DFT results

[DFT-LDA] TiO2-II (space group Pbcn): direction-averaged hole mass m_h (harmonic mean) = 1.453 m_0 [measured: TiO2 (anatase, I41/amd): hole mass 0.8 m_e (298 K)]
[PBE0@PBE] GePbO2 (space group P4mm), at 3 GPa: computed lowest direct bandgap = 3.193 eV
[LAK] Nb2S2SeTe (space group P3m1) (remark: doubtful: it includes the strain energy of another functional's geometry): E_f = -0.83 eV per atom
[PBE+D3(BJ)] rock-salt NaF (space group Fm-3m): static relative permittivity = 4.9 [measured: static permittivity 5.1 (NaCl structure, 300 K, 500 Hz to 20 MHz)]
[PET-OMat-S (machine-learned potential)] Mg10InPb (space group P-62m): E_f = -0.03 eV per atom
[SevenNet-l3i5 (machine-learned potential)] CdSnTe2 (space group Cmmm), +4.5% shear strain between [010] and [001]: E_strained − E_unstrained = 2.682 meV/atom, shear stress component = 0.618 GPa
[rev-vdW-DF2] Pb3SnO4 (space group Pm), +2% biaxial strain in the (001) plane (remark: doubtful): direction-averaged hole mass m_h (harmonic mean) = 1.049 m_0
[PET-OMAD-S (machine-learned potential)] wurtzite CdSe (space group P63mc), -1.2% biaxial strain in the (0001) plane: E_strained − E_unstrained = 2.046 meV/atom, ⟨σ_∥⟩ (tension positive) = -0.976 GPa
[r2SCAN meta-GGA] ordered AlP0.6As0.4 (space group R3m), on the lattice of Ga5P3As2: computed E_gap = 1.56 eV
[PBE+U] CuVOTe (space group P4/nmm): electronic density of states near the Fermi level (within about 0.2 eV) = 0.266 states/eV per atom, spin polarization near the Fermi level = 57.21 %, highest spin magnetic moment among all atomic sites = 2.024 μ_B
[rev-vdW-DF2] TaMoS3Se (space group P3m1), +1% biaxial strain in the (0001) plane: electronic density of states near the Fermi level (within about 0.2 eV) = 0.426 states/eV per atom
[RPBE] CoCuIn (space group P3m1), +1% biaxial strain in the (0001) plane: electronic density of states near the Fermi level (within about 0.2 eV) = 0.744 states/eV per atom
[SevenNet-0+D3(BJ) (machine-learned potential)] ordered Hf0.5Zr0.5S2 (space group I-4m2): K_0 = 54 GPa
[r2SCAN meta-GGA] RuRh (space group R-3m): lattice parameter along the a axis = 2.675 Å, c-axis length = 13.22 Å, mass density = 12.40 g/cm^3, mean nearest-neighbour distance = 2.675 Å, minimum first-shell distance around Ru = 2.675 Å, longest Ru bond length in the first coordination shell = 2.691 Å
[DFT (PBEsol)] ordered NiGe0.5Si0.5 (space group P21/m), at 5 GPa: longest Si bond length in the first coordination shell = 2.366 Å, ΔV/V_0 = -2.797 %
[DFT (PBEsol)] Ge2N2O (space group Cmc21), -0.8% biaxial strain in the (001) plane: atomic volume = 13.6 Å^3/atom [measured: unstrained Ge2N2O (Cmc21): volume 13.68 Å³/atom (diffraction)]